First-principles data

According to rMGGAC, In3AlPAs3 [Pmm2] (at 1 GPa) (remark: doubtful: the run may have ended in a false, metastable or unconverged electronic or spin state) has a calculated direct gap Eg,dir of 1.810 eV.
According to DFT-LDA, ordered Sn0.25Si0.75 [Pmmn, no. 59] ([010] axis strained uniaxially by -3%) has a calculated direct gap Eg,dir of 0.298 eV.
According to DFT-LDA, Cd2HgZn3S6 [P3m1] has a calculated direct gap Eg,dir of 0.600 eV.
According to r2SCAN0, Sn4HfSe10 [P-3m1, no. 164] has a calculated direct gap Eg,dir of 2.508 eV.
According to HISS, Zn3BeSe3Te [Pmm2, no. 25] has a calculated direct gap Eg,dir of 2.762 eV.
At the SCAN level, SrNa2SbH [P4/mmm, no. 123] shows a calculated direct gap Eg,dir of 1.544 eV.
According to r²SCAN, AgYBaSe3 [Cmcm, no. 63] has a calculated direct gap Eg,dir of 1.954 eV.
At the GW (G₀W₀@PBE) level, rock-salt NaBr [Fm-3m] shows a calculated direct gap Eg,dir of 6.835 eV. Experimentally, it has a band gap of 7.1 eV.
At the DD-r2SCANH level, AlSr2AsO6 [Fm-3m, no. 225] shows a calculated direct gap Eg,dir of 4.570 eV.
According to HSE, open-framework Si (Si24) [Cmcm] (+1.12% shear strain between [010] and [001]) has a calculated direct gap Eg,dir of 1.092 eV, a strain energy of 0.326 meV/atom and a shear stress τ of 0.431 GPa. Measurements on unstrained Si (Cmcm) find a smallest direct gap of 1.39 eV (powder, optical absorption edge).
According to HSEsol+SOC, ordered KSrAs0.5P0.5 [P-4m2, no. 115] has a calculated direct gap Eg,dir of 1.660 eV.
According to PBE0, periclase (magnesium oxide) has a calculated direct gap Eg,dir of 7.245 eV. Measurements on MgO (Fm-3m) find a band gap of 7.8 eV (rock-salt, approximate).
According to HSE, AlAg2BO4 [I-4, no. 82] has a calculated direct gap Eg,dir of 2.866 eV.
According to HSE, B3N2P [I-4m2, no. 119] (uniaxial [110] strain of -2.4%, laterally clamped) has a calculated direct gap Eg,dir of 2.513 eV.
At the optB88-vdW level, InTe (indium monotelluride) [C2/m, no. 12] (using the InSe cell parameters) shows a calculated direct gap Eg,dir of 0.810 eV. In experiments on unstrained InTe (tetragonal TlSe-type, I4/mcm), the band gap is 0.4 eV (77 K, scanning tunnelling spectroscopy).
At the HSE level, AgZn2GaSe4 [I-42m] (+1.2% uniaxial strain along [110]) shows a calculated direct gap Eg,dir of 1.752 eV, a strain energy of 0.713 meV/atom and a uniaxial tensile stress (negative in compression) of 0.790 GPa.
At the HISS level, SnLi2K2Te4 [Fmm2, no. 42] (+3.6% biaxial strain parallel to (001)) shows a calculated direct gap Eg,dir of 2.337 eV.
According to optB88-vdW, ordered In0.25Ga0.75P [Amm2, no. 38] (using the InGa3As4 cell parameters) has a calculated direct gap Eg,dir of 0.259 eV.
At the BLYP+D3(BJ) level, ordered In0.4Al0.6P [Imm2, no. 44] (using the In2Al3As5 cell parameters) shows a calculated direct gap Eg,dir of 1.405 eV.
According to HSE12s, BeZn3Se2Te2 [Pmm2] has a calculated direct gap Eg,dir of 2.442 eV.
According to HSE, ordered Mg0.25Cd0.5Hg0.25Te [P-42m, no. 111] has a calculated direct gap Eg,dir of 1.423 eV.
At the HSE level, MgWO4 [C2/c] shows a calculated direct gap Eg,dir of 5.316 eV. Experimentally, MgWO4 (P2/c) has a band gap of 4.95 eV (77 K, excitation threshold of thermally stimulated luminescence).
At the HSE level, CuAlGe2O6 [R3] (at 8 GPa) shows a calculated direct gap Eg,dir of 2.297 eV.
According to rev-vdW-DF2, orthorhombic silicon disulfide has a calculated direct gap Eg,dir of 2.884 eV.